Calculated properties

[GGA-PBEsol] BaTiS4 (space group No. 15): volume = 26.9 Å³ per atom
[DFT-LDA] TaNi6Cd (space group No. 123): volume = 11.7 Å³ per atom
[r2SCAN meta-GGA] Pb2CdSnS4 (space group R-3m): volume = 24.4 Å³ per atom
[HSE06 hybrid DFT] Ta2Cr (space group No. 139), uniaxial [110] strain of +1%: volume = 15.8 Å³ per atom
[DFT-LDA] Pd5PbAs (space group No. 123), -0.8% (001) biaxial strain: volume = 15.9 Å³ per atom
[r2SCAN meta-GGA] LiBeP (space group No. 194): volume = 14.0 Å³ per atom [lab value: LiBeP (P4/nmm): volume 13.15 Å³/atom (diffraction)]
[PBEsol+SOC] ScPd2Sb (space group Fm-3m): volume = 17.3 Å³ per atom
[GGA-PBEsol] CuHgGe2P3As (space group No. 1): volume = 20.8 Å³ per atom
[r²SCAN+rVV10] In2AlP3 (space group No. 12), +2.25% (001) biaxial strain: volume = 19.8 Å³ per atom
[r2SCAN meta-GGA] Hf3NbN4 (space group C2/c): volume = 11.3 Å³ per atom
[r2SCAN meta-GGA] AuRhO2 (space group No. 166): volume = 12.7 Å³ per atom
[GGA-PBEsol] PdTaF6 (space group No. 225), pressure: 6 GPa: volume = 17.5 Å³ per atom
[rVV10] USSe (space group Pnma), +1% uniaxial strain along [100]: volume = 22.8 Å³ per atom
[PET-OMat-S (machine-learned potential)] Ti8NiCd3 (space group No. 123): volume = 17.6 Å³ per atom
[r2SCAN meta-GGA] Na2CdSnSSe3 (space group No. 8): volume = 29.5 Å³ per atom
[GGA-PBEsol] CuNbMo14 (space group No. 65), pressure: 4 GPa: volume = 15.1 Å³ per atom
[GGA-PBEsol] CoCu7 (space group No. 187): volume = 12.1 Å³ per atom
[GGA-PBEsol] MnRhGa (space group No. 62) (remark: not the ground state): volume = 13.3 Å³ per atom
[r2SCAN meta-GGA] MgZrPt4Ga2 (space group No. 38): volume = 16.5 Å³ per atom
[PET-MAD-S 1.6 (machine-learned potential)] MgHg2Te3 (space group No. 44): volume = 34.9 Å³ per atom
[PET-OMAD-S+D3(BJ) (machine-learned potential)] Sr2OTe (space group P4/nmm), at 6 GPa: volume = 22.8 Å³ per atom
[r2SCAN meta-GGA] Co2Ni2AgAl5 (space group P2/m): volume = 12.4 Å³ per atom
[DFT-LDA] Cr2NiCu (space group No. 123): volume = 10.6 Å³ per atom
[PET-MAD-S 1.6 (machine-learned potential)] RbHSe (space group P21/m): volume = 29.1 Å³ per atom